formula  symmetry  system  functional  result  measured
BeTe (beryllium telluride)  F-43m  -  PET-OMAD, Reuss's bound at 300 K, on a structure that the potential relaxed and DFT didn't  B$_{0}$ 56 GPa  bulk modulus = 66.8 GPa (zinc blende (B3), powder, 300 K)
ceria (CeO2)  Fm-3m  -  HSE06+D3  transverse optical phonon frequency at the Γ point 285 cm⁻¹  zone-centre TO phonon = 283 cm⁻¹ (fluorite, ceramic, F1u mode, IR reflectivity fit)
SrHfO$_{3}$ (strontium hafnium oxide)  Pnma  with r2SCAN cell and atomic positions  PBE0  theoretical E$_{g}$ 6.61 eV  SrHfO3 (Pnma): band gap = 6.1 eV (film, spectroscopic ellipsometry)
Dy$_{2}$Ba$_{3}$P$_{4}$S$_{16}$  Pbcn  -  RPBE  a 19.971 Å; unit-cell parameter b 10.658 Å; c lattice constant 13.058 Å  a = 19.112, b = 10.265, c = 12.602 Å (293 K, diffraction, on the paper's own axes)